{"formula": "GaAlP2", "sg": "P3m1", "case": "+1.6% uniaxial strain along [0001]", "xc": "GFN1-xTB (tight binding)", "remark": "without LO-TO splitting", "highest phonon wavenumber at q = 0 (without LO–TO splitting) [cm^-1]": 366}
{"formula": "LaOBiS2", "sg": "P4/nmm", "case": "+1.5% axial strain in the [110] direction", "xc": "PBE+D3(BJ)", "remark": "without LO-TO splitting", "highest phonon wavenumber at q = 0 (without LO–TO splitting) [cm^-1]": 486}
{"formula": "lead monoselenide", "case": "nanosheet, uniaxially strained in-plane by +1%, normal to a shortest lattice vector", "xc": "DFT (r2SCAN)", "remark": "without LO-TO splitting", "highest phonon wavenumber at q = 0 (without LO–TO splitting) [cm^-1]": 179}
{"formula": "FePtCo", "sg": "P3m1", "xc": "PET-OMat-S (machine-learned potential)", "remark": "without LO-TO splitting", "highest phonon wavenumber at q = 0 (without LO–TO splitting) [cm^-1]": 255}
{"formula": "silicon(IV) oxide", "sg": "P6322", "case": "+1.2% equibiaxial strain in (0001)", "xc": "non-SCC DFTB (tight binding)", "remark": "without LO-TO splitting", "highest phonon wavenumber at q = 0 (without LO–TO splitting) [cm^-1]": 1241, "measured": "unstrained SiO2 (P42/mnm): highest zone-centre phonon 966.2 cm⁻¹ (Raman)"}
{"formula": "Ge2ZrSnO6", "sg": "Fm-3m", "xc": "DFT (LDA)", "remark": "without LO-TO splitting", "highest phonon wavenumber at q = 0 (without LO–TO splitting) [cm^-1]": 893}
{"formula": "GeAsSe", "case": "sheet, +3% biaxial strain in its plane", "xc": "PET-MAD-S 1.6+D3(BJ) (machine-learned potential)", "remark": "without LO-TO splitting", "highest phonon wavenumber at q = 0 (without LO–TO splitting) [cm^-1]": 303}
{"formula": "CaMg2Bi2", "sg": "P-3m1", "case": "-1.5% uniaxial strain along [0001]", "xc": "PET-MAD-S 1.6 (machine-learned potential)", "remark": "without LO-TO splitting", "highest phonon wavenumber at q = 0 (without LO–TO splitting) [cm^-1]": 233}
{"formula": "Zr3Co3Ge2Si", "sg": "P-6", "xc": "MACE-MPA-0 (machine-learned potential)", "remark": "without LO-TO splitting", "highest phonon wavenumber at q = 0 (without LO–TO splitting) [cm^-1]": 378}
{"formula": "L12 FePt3", "sg": "Pm-3m", "xc": "optB88-vdW", "remark": "not the ground state; without LO-TO splitting", "highest phonon wavenumber at q = 0 (without LO–TO splitting) [cm^-1]": 176}
{"formula": "Ge7Si", "sg": "Pmm2", "case": "+1.5% equibiaxial strain in (100)", "xc": "GFN1-xTB (tight binding)", "remark": "without LO-TO splitting", "highest phonon wavenumber at q = 0 (without LO–TO splitting) [cm^-1]": 302}
{"formula": "TaTiSi2", "sg": "Cmmm", "xc": "RPBE", "remark": "without LO-TO splitting", "highest phonon wavenumber at q = 0 (without LO–TO splitting) [cm^-1]": 369}
{"formula": "InGa2PAs2", "sg": "P3m1", "case": "+3% axial strain in the [11-20] direction", "xc": "GFN1-xTB (tight binding)", "remark": "without LO-TO splitting", "highest phonon wavenumber at q = 0 (without LO–TO splitting) [cm^-1]": 331}
{"formula": "wurtzite gallium monophosphide", "sg": "P63mc", "case": "+2.4% axial strain in the [11-20] direction", "xc": "DFT (r2SCAN)", "remark": "without LO-TO splitting", "highest phonon wavenumber at q = 0 (without LO–TO splitting) [cm^-1]": 372, "measured": "unstrained GaP (zinc blende, F-43m): highest zone-centre phonon 367.3 cm⁻¹ (300 K, Raman scattering)"}
{"formula": "AlCu", "sg": "Pmmn", "xc": "DFT-PBE", "remark": "without LO-TO splitting", "highest phonon wavenumber at q = 0 (without LO–TO splitting) [cm^-1]": 333}
{"formula": "CrBr2", "sg": "P42/mnm", "xc": "rev-vdW-DF2", "remark": "without LO-TO splitting", "highest phonon wavenumber at q = 0 (without LO–TO splitting) [cm^-1]": 227}